Calculated properties

1. MoS$_{2}$, free-standing 2D crystal, +0.5% uniaxial strain along a shortest lattice vector: Stillinger-Weber (force field) lowest zone-center optical phonon frequency (negative if imaginary) 269.1 cm⁻¹
2. WPtS4 (P2/m): PBE+D3(BJ) volume 18 A^3/atom
3. orthorhombic Ag$_{2}$ClBr (Amm2): DFT (PBEsol) computed VBM–CBM gap 0.3 eV
4. tetragonal Pb$_{2}$HfTiO$_{6}$ (P4/mmm): HSEsol computed direct band gap 2.767 eV
5. trigonal Al$_{3}$P$_{2}$As (P3m1): WC directionally averaged hole effective mass (harmonic mean) 0.307 m₀
6. monoclinic Gd$_{2}$AlGaO$_{6}$ (Cm): DFT (PBEsol) total magnetic moment per atom 1.4 μ_B/atom
7. monoclinic Cs$_{2}$Ge$_{2}$Cl$_{3}$Br$_{3}$ (Cm), +1.5% shear strain between [001] and [010]: DFT-LDA (remark: doubtful: the gap is so narrow that the bands may be inverted) directionally averaged hole effective mass (harmonic mean) 0.029 m₀
8. chernovite-(Y) (YAsO$_{4}$), +1.6% uniaxial strain along [100], other dimensions held: PBE0@PBE computed VBM–CBM gap 6.3 eV
9. rhombohedral FeCo$_{2}$ (R3m), -1.5% biaxial strain in the (10-10) plane: vdW-DF2 average DOS within approximately ±0.2 eV of the Fermi level 0.948 states/eV per atom, spin polarization ratio near the Fermi energy -37.05 %, largest on-site spin moment 2.657 Bohr magnetons
10. rhombohedral NaLiNb$_{2}$O$_{6}$ (R3): GLLB-SC directionally averaged hole effective mass (harmonic mean) 3.169 m₀
11. monoclinic RuO$_{4}$ (C2/c): rev-vdW-DF2 volume 15 A^3/atom
12. 3R-ScCuO$_{2}$, +0.75% shear strain between [11-20] and [1-100]: PBE+U computed VBM–CBM gap 2.6 eV; vs observed: unstrained ScCuO2 (3-layer polytype, R-3m): optical gap 3.88 eV (powder, UV-vis absorption spectra)
13. tetragonal CdHgO$_{2}$ (P4/mmm), +2.4% biaxial strain in the (001) plane: DFT (PBE) average DOS within approximately ±0.2 eV of the Fermi level 0.145 states/eV per atom, energy difference ΔE with respect to the unstrained lattice 4.398 meV/atom, mean in-plane stress (negative in compression) 2.125 GPa, ⟨v$_{F}$⟩ 3.778 10⁵ m/s
14. gamma-GaSe (R3m): PET-OMAD-S+D3(BJ) (machine-learned potential) lowest zone-center optical phonon frequency (negative if imaginary) 49.30 cm⁻¹
15. MnFe2Co (P3m1): SevenNet-0 (machine-learned potential) G$_{Hill}$ 86.04 GPa, Young's modulus (Voigt–Reuss–Hill average) 220.5 GPa, stiffness matrix element C11 284.9 GPa, stiffness matrix element C12 143.5 GPa, stiffness matrix element C13 64.23 GPa, stiffness matrix element C33 398.0 GPa
16. tetragonal Li$_{4}$AgCl$_{5}$ (I4/mmm): r2SCANh computed VBM–CBM gap 3.2 eV
17. tetragonal WMoO$_{6}$ (P4mm): r2SCAN meta-GGA total energy with respect to the P4/nmm configuration with 100% unlike-atom pairs -1.769 meV/atom
18. tetragonal rutile SnO$_{2}$, +2% uniaxial strain along [001], other dimensions held: DFT (PBEsol) lowest zone-center optical phonon frequency (negative if imaginary) 117.6 cm⁻¹
19. monoclinic WCrO$_{6}$ (Pm): PET-OMAD-S+D3(BJ) (machine-learned potential) lowest zone-center optical phonon frequency (negative if imaginary) 36.13 cm⁻¹
20. orthorhombic LuScAl$_{2}$O$_{6}$ (Imm2): SevenNet-l3i5 (machine-learned potential) formation energy per atom -3.3 eV/atom
21. tetragonal Mg$_{4}$SeTe$_{3}$ (I$\bar{4}$2m): DFT (PBE) computed direct band gap 2.265 eV
22. orthorhombic Ti$_{2}$Au$_{3}$In$_{3}$ (Amm2): DFT (PBEsol) density 11.73 g/cc, nearest-neighbor distance averaged over all atoms 2.841 Å, unit cell dimension a 4.720 Å, b-axis length 6.108 Å, lattice parameter c 10.12 Å, avg. NN distance at the Ti site (12 neighbors) 2.947 Å
23. cubic Li$_{2}$MgPb (Fm$\bar{3}$m), on the lattice of Li2CdPb: WC average DOS within approximately ±0.2 eV of the Fermi level 0.269 states/eV per atom, ⟨v$_{F}$⟩ 8.335 10⁵ m/s
24. orthorhombic ZrVGe$_{4}$ (F222): DFT (PBEsol) formation energy per atom -0.4 eV/atom
25. hexagonal Ta$_{5}$P$_{6}$ (P6$_{3}$/mcm): MACE-MPA-0 (machine-learned potential) volume 16 A^3/atom
26. tetragonal MgCdTe$_{2}$ (I$\bar{4}$2d): HSE06@PBE computed VBM–CBM gap 2.2 eV
27. monoclinic Bi$_{3}$SbSeTe$_{5}$ (Cm): DFT (PBE) unit cell dimension a 21.44 Å, b-axis length 4.380 Å, lattice parameter c 7.577 Å, density 6.897 g/cc, nearest-neighbor distance averaged over all atoms 3.017 Å, lattice angle β of the conventional cell 97.36 deg
28. MgZn5O6 (P3m1): HSE06@PBE computed VBM–CBM gap 2.7 eV
29. monoclinic CoNi$_{3}$GeSi$_{3}$ (Pm): MACE-MPA-0 (machine-learned potential) volume 12 A^3/atom
30. WS2, sheet: DFT (PBE) unit cell dimension a 3.201 Å, b-axis length 5.722 Å, nearest-neighbor distance averaged over all atoms 2.427 Å, thickness between the outermost atoms 3.490 Å, minimum first-shell coordination distance d$_{min}$ of W 2.404 Å, longest W bond length in the first coordination shell 2.777 Å
31. SiGe9 (Imm2): GFN1-xTB (tight binding) volume 24 A^3/atom
32. rhombohedral Cd$_{2}$SSe (R$\bar{3}$m), -0.8% biaxial strain in the (0001) plane: PET-OMat-S (machine-learned potential) volume 22 A^3/atom